DFT results

## NaZnAsO4 in I-4
SevenNet-l3i5 (machine-learned potential) results
remark: without LO-TO splitting
highest optical phonon frequency at Γ: 790 cm-1

## trigonal MgCd₃SeTe₃ in P3m1, no. 156, +0.75% [112̄0] uniaxial strain
PBEsol results
remark: without LO-TO splitting
highest optical phonon frequency at Γ: 261 cm-1

## tetragonal SiBr₄ in I4̄2m, no. 121
LDA results
remark: without LO-TO splitting
highest optical phonon frequency at Γ: 468 cm-1

## K3Bi3Te2SSe3 in Cm
HSE06 results
remark: without LO-TO splitting
highest optical phonon frequency at Γ: 205 cm-1

## tetragonal Ag₂InGaSe₄ in I4̄, no. 82
PBEsol results
remark: without LO-TO splitting
highest optical phonon frequency at Γ: 233 cm-1

## Ti3MoRu2 in Cmmm
PET-OMAD-S (machine-learned potential) results
remark: without LO-TO splitting
highest optical phonon frequency at Γ: 282 cm-1

## tetragonal Cu₂GaBTe₄ in I4̄, no. 82, -1% [100] uniaxial strain
r2SCAN results
remark: without LO-TO splitting
highest optical phonon frequency at Γ: 483 cm-1

## orthorhombic ordered Ga₀.₂Al₀.₈P in Imm2, no. 44
GFN1-xTB (tight binding) results
remark: without LO-TO splitting
highest optical phonon frequency at Γ: 401 cm-1

## orthorhombic ordered Sn₀.₂₅Si₀.₇₅ in Pmmn, no. 59
PBEsol results
remark: without LO-TO splitting
highest optical phonon frequency at Γ: 491 cm-1

## orthorhombic ordered Ta₀.₅Nb₀.₅Mo₃ in Amm2, no. 38
PBEsol results
remark: without LO-TO splitting
highest optical phonon frequency at Γ: 266 cm-1

## tetragonal Zr₂TiVN₄ in I4/mmm, no. 139
PBEsol results
remark: not the ground state; without LO-TO splitting
highest optical phonon frequency at Γ: 636 cm-1

## monoclinic Zn₃SSeTe in Cm, no. 8, applied [001]–[010] shear of +3.38%
r2SCAN results
remark: without LO-TO splitting
highest optical phonon frequency at Γ: 300 cm-1

## In6WO12 in R-3, -3% biaxial strain in the (0001) plane
PBEsol results
remark: without LO-TO splitting
highest optical phonon frequency at Γ: 808 cm-1

## rhombohedral SrCO₃ in R3m, no. 160
PBEsol results
remark: without LO-TO splitting
highest optical phonon frequency at Γ: 1425 cm-1
measured: SrCO3 (Pnma): highest zone-centre phonon 1546 cm⁻¹ (298 K, Raman spectroscopy)

## Sn2Se in Cmcm, at 2 GPa
rVV10 results
remark: without LO-TO splitting
highest optical phonon frequency at Γ: 204 cm-1

## tetragonal PdPtAgAl in I4/mmm, no. 139
PBEsol results
remark: without LO-TO splitting
highest optical phonon frequency at Γ: 353 cm-1

## tetragonal LaSc₂In in P4/mmm, no. 123, keeping the LaY₂In lattice
PBEsol results
remark: without LO-TO splitting
highest optical phonon frequency at Γ: 148 cm-1

## tetragonal ScSbSe in P4/nmm, no. 129, +3% [001] uniaxial strain
MACE-MPA-0 (machine-learned potential) results
remark: without LO-TO splitting
highest optical phonon frequency at Γ: 194 cm-1

## CuSnBi in P63mc
PET-OMAD-S (machine-learned potential) results
remark: without LO-TO splitting
highest optical phonon frequency at Γ: 163 cm-1

## cubic Sc₇In in Fm3̄m, no. 225
SOGGA results
remark: without LO-TO splitting
highest optical phonon frequency at Γ: 232 cm-1

## tetragonal Sc₂CoIn in P4/mmm, no. 123, -1.5% equibiaxial strain in (100)
r2SCAN results
remark: without LO-TO splitting
highest optical phonon frequency at Γ: 273 cm-1

## orthorhombic Si₇C in Pmm2, no. 25
r2SCAN results
remark: without LO-TO splitting
highest optical phonon frequency at Γ: 700 cm-1

## tetragonal KCuO in I4/mmm, no. 139, -1.5% equibiaxial strain in (001)
HSE06 results
remark: without LO-TO splitting
highest optical phonon frequency at Γ: 611 cm-1

## tetragonal RbCsMgBrCl₃ in I4mm, no. 107, +3% (001) biaxial strain, out-of-plane dimension fixed
r2SCAN results
remark: without LO-TO splitting
highest optical phonon frequency at Γ: 278 cm-1

## FePt2Zn in P4/mmm
SOGGA results
remark: without LO-TO splitting
highest optical phonon frequency at Γ: 269 cm-1

## tetragonal Na₂ZnSiS₄ in I4̄, no. 82
PBEsol results
remark: without LO-TO splitting
highest optical phonon frequency at Γ: 512 cm-1

## cubic V₆PdSb in Pm3̄, no. 200
MACE-MPA-0 (machine-learned potential) results
remark: without LO-TO splitting
highest optical phonon frequency at Γ: 168 cm-1

## orthorhombic Ta₂PdSi₂ in Immm, no. 71
r2SCAN results
remark: without LO-TO splitting
highest optical phonon frequency at Γ: 502 cm-1

## Z-phase NbCrN
MACE-MPA-0 (machine-learned potential) results
remark: without LO-TO splitting
highest optical phonon frequency at Γ: 525 cm-1

## cubic Ti₂MoPt in Fm3̄m, no. 225
PET-OMAD-S (machine-learned potential) results
remark: without LO-TO splitting
highest optical phonon frequency at Γ: 250 cm-1

## BeSe in P42/mnm
PET-MAD-S 1.6 (machine-learned potential) results
remark: without LO-TO splitting
highest optical phonon frequency at Γ: 567 cm-1
measured: BeSe (F-43m): highest zone-centre phonon 501 cm⁻¹ (film, Raman scattering)

## monoclinic In₃GaP₂Sb₂ in Cm, no. 8, under 1 GPa pressure
MACE-MPA-0 (machine-learned potential) results
remark: without LO-TO splitting
highest optical phonon frequency at Γ: 314 cm-1